First-principles data

Sr2TiMoO6 (I4/m, #87), under biaxial strain of +2% in the (110) plane; r2SCAN; magnetic moment 0.20 μB/atom
Heusler Co2MnSi (Fm-3m), +4.5% shear strain between [110] and [001]; WC; magnetic moment 1.25 μB/atom [measured: unstrained Co2MnSi (Fm-3m): saturation moment per atom 1.225 μB]
Nd2AlGaO6 (R-3), at 15 GPa; PBE0; magnetic moment 0.60 μB/atom
RuFeCTe (Pmn21, #31); revPBE; magnetic moment 0.00 μB/atom
MnAu2 (I4/mmm, #139), under biaxial strain of +2.4% in the (001) plane; optB86b-vdW; magnetic moment 1.33 μB/atom [measured: unstrained MnAu2 (tetragonal, I4/mmm): saturation moment per atom 1.16 μB (in a saturating field, field-induced ferromagnetic state, extrapolated to infinite field and 0 K, magnetization)]
SbFe3O6 (R3, #146); PBEsol; magnetic moment 0.39 μB/atom
Nb3Co20C6 (Fm-3m, #225); PBE; magnetic moment 0.43 μB/atom
Co (Fm-3m), +0.5% biaxial strain in the (110) plane; PBE; magnetic moment 1.63 μB/atom [measured: unstrained Co (fcc, Fm-3m): saturation moment per atom 1.7 μB (bulk phase value)]
YbReMnSb2 (P3m1, #156), ε_[0001] = -1.5%, uniaxial; SCAN (remark: 4f moments left out); magnetic moment 0.57 μB/atom
MgCr4Se8 (R3m); LDA; magnetic moment 0.78 μB/atom
HfMn6Sn6 (P6/mmm, #191), ferromagnetic (0001) sheets with alternating magnetization; PBEsol; magnetic moment 0.00 μB/atom
Co4N (Pm-3m), spins ferromagnetic; PBE; magnetic moment 1.24 μB/atom